Simulation summary

Compound & Symmetry & Case & Theory & Remark & Calculated direct gap E_g,dir [eV] & observed \\
\hline
alpha-tin(II) selenide & - & -1.2% equibiaxial strain in (100) & LDA & - & 0.470 & unstrained SnSe (orthorhombic layered, Pnma): smallest direct gap 1.06 eV (single crystal, 300 K, spectroscopic ellipsometry) \\
monoclinic HfZr2TiO8 & Pm, No. 6 & - & GW (G0W0 from PBE) & - & 5.727 & - \\
HgCd2S2Se & P3m1 & +4.5% shear strain between [0001] and [11-20] & r2SCAN & - & 0.427 & - \\
CdGeI6 & - & freestanding sheet, +0.8% in-plane biaxial strain & PBE & - & 0.337 & - \\
Ga4TeSe2S & P3m1 & +3% biaxial strain in the (0001) plane & revPBE+D3(BJ) & - & 0.296 & - \\
Ga6Te3Se2S & - & freestanding sheet, +1% in-plane biaxial strain & HSE06@PBE & - & 2.111 & - \\
wurtzite GaAs & P63mc & at 2 GPa & PBE0 & - & 1.680 & GaAs (zincblende, F-43m) at ambient pressure: band gap 1.42 eV (300 K, spectroscopic ellipsometry) \\
hexagonal ZrSiC2 & P63mc, No. 186 & - & AM05 & - & 0.652 & - \\
α-CsPbI3 & Pm-3m & - & HSE06 & - & 1.873 & - \\
cubic ordered AlSb0.25As0.75 & P-43m, No. 215 & +1.5% biaxial (001) strain at constant perpendicular cell length & PBEsol & - & 0.586 & - \\
orthorhombic ordered Ge0.5Sn0.5O2 & Cmmm, No. 65 & - & GW (G0W0 from LDA) & - & 2.447 & - \\
orthorhombic Cd3PbSe4 & Amm2, No. 38 & constrained to the Cd3PbS4 lattice & HSE06 & doubtful: a control may not isolate what it is meant to, or may not be quite as described & 1.256 & - \\